compound  space group  case  theory  remark  result  measured
GaInAs2  R-3m  -  PBEsol  -  mean atomic volume 20.6 Å3/atom  -
Ga2AlP2Sb  Imm2  -  MACE-MPA-0 (machine-learned potential)  -  E_form -0.35 eV per atom  -
ScPt₂Zn  I4/mmm  under uniaxial strain of -0.75% in the [100] direction  HISS  -  computed band gap E_g 0.00 eV  -
Pb₄SnTe₅  Immm  -  r2SCAN  -  E_form -0.46 eV per atom  -
Sc₃HfAl₂C₂  P3m1  -  r2SCAN  -  volumetric mass density 4.693 g/cm³; mean NN distance 2.466 Å; a-axis lattice constant 3.284 Å; cell length c 14.83 Å; average Al-site bond length (12 nearest neighbors) 3.195 Å  -
BaSr₂InO  P4/mmm  -  revTPSS  -  density of states N(E) averaged over approximately E_F ± 0.2 eV 0.818 states/eV per atom  -
WVS3Te  P3m1  -  HSE06+D3(BJ)  -  bulk modulus B_0 68 GPa  -
Mg₂Hg₂Se₃Te  P3m1  +2% biaxial strain parallel to (0001)  r2SCAN+D4  -  mean atomic volume 30.0 Å3/atom  -
Na2LiInBr4Cl2  P1  -  r2SCAN  -  volumetric mass density 3.303 g/cm³; mean NN distance 2.636 Å; a-axis lattice constant 6.850 Å; cell length b 6.854 Å; cell length c 7.817 Å; avg. distance from Br to its 4 NNs 2.860 Å  -
Mg2STe  P3m1  +1.5% biaxial strain in the (0001) plane  HSE06  without LO-TO splitting  top zone-centre optical mode 343 cm⁻¹  -
MgCu₂HfTe₄  I4̄2m  -  PET-OMat-S (machine-learned potential)  -  C44 14.59 GPa; polycrystalline Poisson's ratio ν (Hill average) 0.375; polycrystalline longitudinal elastic wave velocity v_l 3.271 km s⁻¹; v_t (polycrystal) 1.463 km s⁻¹; θ_D from the mean sound velocity 157.4 K  -
Ag₄Au₂TaNbS₈  P4̄m2  -2% biaxial strain parallel to (001)  r2SCAN+SOC  -  ΔE vs. the undeformed cell 4.308 meV per atom; half-trace of the in-plane stress tensor (compression negative) -1.327 GPa  -
ZnTe  -  under +1.5% shear between [001] and [110]  DD-RSH-CAM  -  computed E_g (direct) 2.360 eV  unstrained ZnTe (F-43m): band gap 2.39 eV (2 K)
VGeP  P4/nmm  with the lattice vectors of TaGeP  HSE06  -  computed band gap E_g 0.00 eV  -
Pd₂Zn₃  P3̄m1  -  HSE06  -  computed band gap E_g 0.00 eV  -
SnGeSi₄  P3m1  -  HSE06  -  C44 49.34 GPa; polycrystalline Poisson's ratio ν (Hill average) 0.221; Vickers hardness predicted by an empirical model 8.273 GPa; polycrystalline longitudinal elastic wave velocity v_l 6.438 km s⁻¹; v_t (polycrystal) 3.851 km s⁻¹; θ_D from the mean sound velocity 447.8 K  -